DFT results

crystal	symmetry	method	remark	cell volume per atom [A^3/atom]	measured
rhombohedral BaPt<sub>2</sub>Ni	R-3m, #166	r²SCAN	-	23.1	-
tetragonal HfIr<sub>2</sub>Si<sub>2</sub>	I4/mmm, #139	HSE06	-	15.2	-
trigonal Rb<sub>2</sub>PdF<sub>6</sub>	P-3m1, #164	HSE06	-	16.9	Rb2PdF6 (Fm-3m): volume = 17.48 Å³/atom (diffraction)
trigonal CsCdTlCl<sub>6</sub>	P312, #149	HSE06	-	35.3	-
MgLa2HfO6	R3	mBEEF	-	13.0	-
tetragonal BaCuZn<sub>3</sub>	I4mm, #107	r2SCAN+SOC	-	21.0	-
orthorhombic PtSiS	Pca2<sub>1</sub>, #29	r²SCAN	-	16.3	-
orthorhombic ZnCdTe<sub>2</sub>	Pmn2<sub>1</sub>, #31	bond-order (force field)	doubtful: it relaxed to a cell whose proportions differ from the given one's by over 8%	32.6	-
monoclinic W<sub>3</sub>Ge<sub>5</sub>As	C2, #5	r2SCAN+SOC	-	15.3	-
BaLaAgS3	Cmcm	PBEsol+D3(BJ)	-	24.1	-
rhombohedral Cd<sub>2</sub>Hg<sub>3</sub>SSe<sub>4</sub>	R3m, #160	r²SCAN	-	28.5	-
Cd4SeS2Te	Cm	HISS	-	28.2	-
HgP2	Pna21	PET-OMat-S (machine-learned potential)	-	23.9	-
2H-WSe<sub>2</sub>	P6<sub>3</sub>/mmc, #194	PET-OMat-S+D3(BJ) (machine-learned potential)	-	20.0	volume = 20.26 Å³/atom (diffraction)
monoclinic Hg<sub>6</sub>Se<sub>4</sub>TeS	Cm, #8	N12	-	29.8	-
monoclinic NaBO<sub>2</sub>	C2/c, #15	MACE-MPA-0+D3(BJ) (machine-learned potential)	-	10.2	NaBO2 (R-3c): volume = 11.08 Å³/atom (diffraction)